formula, space group, case, observed, theory, volume [Å^3/atom]
AuBi, "Cmcm, No. 63", -, -, BEEF-vdW, 28
Sc2GeC, "R3m, No. 160", -, -, r²SCAN, 17
NaCaCdSb, "F-43m, No. 216", -, -, HSE06, 28
Ga4N3P, "Cm, No. 8", -, -, PET-OMAD-S (machine-learned potential), 13
ScInGaN3, P3m1, +0.75% uniaxial strain along [0001], -, TM, 11
Zn2InNO2, "Cmc21, No. 36", -, -, r²SCAN, 13
HBr phase III, Cmc21, at 1 GPa, HBr (Cmc21) at ambient pressure: volume = 23.36 Å³/atom (diffraction), rVV10, 20
LaY2NO2, P-3m1, -, -, r²SCAN, 15
Zr2BiAsSe2, Cm, -, -, LDA, 21
Ba2Fe2OSe2F2, "I4/mmm, No. 139", -, "volume = 19.08 Å³/atom (293 K, diffraction)", LDA, 18
La2AsSe, "R-3m, No. 166", -, -, r²SCAN+D3(BJ)-ATM, 29
TiRh2Zn, "P4/mmm, No. 123", -, -, PBEsol, 14